{"formula": "Zn2AlGa3O8", "sg": "R-3m", "xc": "r²SCAN", "cell volume per atom [Å^3/atom]": 10}
{"formula": "tetragonal TiGaN2", "sg": "P4/mmm, #123", "xc": "LDA", "cell volume per atom [Å^3/atom]": 9}
{"formula": "rhombohedral In4AlAs4Sb", "sg": "R3m, #160", "xc": "HSE06", "cell volume per atom [Å^3/atom]": 29}
{"formula": "La2GaAl2Ge", "sg": "P-6m2", "case": "-0.5% biaxial strain in the (0001) plane", "xc": "WC", "cell volume per atom [Å^3/atom]": 23}
{"formula": "tetragonal Hf3RuIn2", "sg": "P4/mmm, #123", "xc": "TM", "cell volume per atom [Å^3/atom]": 20}
{"formula": "tetragonal Ti3V3C5N", "sg": "P4/mmm, #123", "xc": "r²SCAN", "cell volume per atom [Å^3/atom]": 9}
{"formula": "tetragonal SrC2", "case": "-0.5% biaxial strain in the (100) plane", "xc": "PET-OMat-S (machine-learned potential)", "cell volume per atom [Å^3/atom]": 19, "lab value": "unstrained SrC2 (I4/mmm): volume = 19.09 Å³/atom (diffraction)"}
{"formula": "V4Au3", "sg": "P6/mmm", "xc": "r²SCAN", "cell volume per atom [Å^3/atom]": 16}
{"formula": "cubic GaN", "case": "+2.25% uniaxial strain along [111]", "xc": "Stillinger-Weber (force field)", "cell volume per atom [Å^3/atom]": 12, "lab value": "unstrained GaN (P63mc): volume = 11.52 Å³/atom (diffraction)"}
{"formula": "rhombohedral Al3B2As5", "sg": "R3m, #160", "xc": "SevenNet-l3i5 (machine-learned potential)", "cell volume per atom [Å^3/atom]": 20}
{"formula": "tetragonal YScInN3", "sg": "I4mm, #107", "case": "-0.8% biaxial strain in the (001) plane", "xc": "r²SCAN", "cell volume per atom [Å^3/atom]": 13}
{"formula": "tetragonal Ca2MgNBi", "sg": "P4/mmm, #123", "xc": "revPBE0", "cell volume per atom [Å^3/atom]": 22}